Benchmark for Rb2Zn3(SeO3)4 (P21/c)

Volume
- calculated, hybrid DFT (HSE06): 18.39 Å³/atom
- calculated, PBE0: 18.35 Å³/atom
- calculated, optB88-vdW: 17.34 Å³/atom
- calculated, DFT (r2SCAN): 17.61 Å³/atom
- calculated, vdW-DF3-opt2: 17.17 Å³/atom
- calculated, rVV10: 17.52 Å³/atom
- calculated, optB86b-vdW: 17.27 Å³/atom
- calculated, DFT (LDA): 16.08 Å³/atom
- calculated, DFT (PBE): 18.97 Å³/atom
- calculated, BEEF-vdW: 19.07 Å³/atom
- calculated, r2SCAN+D3: 17.04 Å³/atom
- calculated, DFT (PBEsol): 17.51 Å³/atom
- calculated, MS2: 17.74 Å³/atom
- calculated, HSEsol: 17.38 Å³/atom
- lab: 17.32 Å³/atom (293 K, diffraction)